First-principles data

tetragonal K2SrSnSe4 (I-42m, No. 121) by HSE06+D3 → theoretical band gap E_g 2.87 eV
La8BiSc7O24 (P-1) by DD-r2SCANH with spin-orbit coupling → theoretical band gap E_g 4.40 eV
triclinic Rb3Se5 (P1, No. 1) by HSE06 hybrid DFT → theoretical band gap E_g 1.62 eV
orthorhombic La3BiSe6 (Pnnm, No. 58) by r2SCANh → theoretical band gap E_g 1.57 eV
monoclinic Bi14O20(SO4) (Cm, No. 8) by HSE06 hybrid DFT → theoretical band gap E_g 3.94 eV
InGa2Te3 (C2/m) by HSE06 hybrid DFT → theoretical band gap E_g 1.39 eV
Na2MgAlF7 weberite by HSE06 hybrid DFT → theoretical band gap E_g 9.27 eV
orthorhombic La2Ga4O9 (Pbam, No. 55) by HSE06 hybrid DFT → theoretical band gap E_g 4.51 eV
Rb2TiO3 (Cmcm) by HSE06 hybrid DFT → theoretical band gap E_g 5.23 eV
Cu2ZnGeTe4 (I-42m) by r2SCAN+rVV10 → theoretical band gap E_g 0.00 eV
tetragonal strontium bismuth tantalate by HSE06 hybrid DFT → theoretical band gap E_g 3.59 eV [measured: SrBi2Ta2O9 (Cmc21): band gap = 3.94 eV (photoconductivity)]
tetragonal Cd5OS4 (I-4m2, No. 119) by HSE06 hybrid DFT → theoretical band gap E_g 1.72 eV
B2 MgAg by r2SCAN meta-GGA → theoretical band gap E_g 0.00 eV [measured: band gap = 0 eV (metallic, no gap)]
ThIrGa (P-62m) by r2SCAN meta-GGA → theoretical band gap E_g 0.00 eV
keatite (SiO2) (P43212) by DD-r2SCANH → theoretical band gap E_g 10.40 eV [measured: SiO2 (quartz, P3121): band gap = 9.0 eV (approximate)]
Hg12Cd11VO24 (C2/m) by HSE06 hybrid DFT → theoretical band gap E_g 0.00 eV
orthorhombic ScInS3 (Cmc2_1, No. 36) by HSE06 with spin-orbit coupling → theoretical band gap E_g 2.67 eV
cubic V3Pd (Fm-3m, No. 225) by r2SCAN meta-GGA → theoretical band gap E_g 0.00 eV [measured: V3Pd (A15, Pm-3n): band gap = 0 eV (a metal, no gap)]
monoclinic ordered Mn3Sn0.125Si0.875O4F2 (Cm, No. 8) by r2SCAN+U → theoretical band gap E_g 2.42 eV
triclinic Li16Tl15Zn16PdS32 (P1, No. 1) by r2SCANh → theoretical band gap E_g 1.87 eV
monoclinic gallium telluride (C2/m, No. 12) by HSE06+D3 → theoretical band gap E_g 1.53 eV [measured: band gap = 1.66 eV (monoclinic layered, photoluminescence)]
orthorhombic Tm6Cu2Al (Immm, No. 71) by r2SCAN+rVV10 (remark: 4f levels left out) → theoretical band gap E_g 0.00 eV
K3BS3 (P21/c) by r2SCAN+rVV10 → theoretical band gap E_g 3.00 eV
monoclinic AgHg2InSe4 (Cm, No. 8) by HSEsol → theoretical band gap E_g 0.14 eV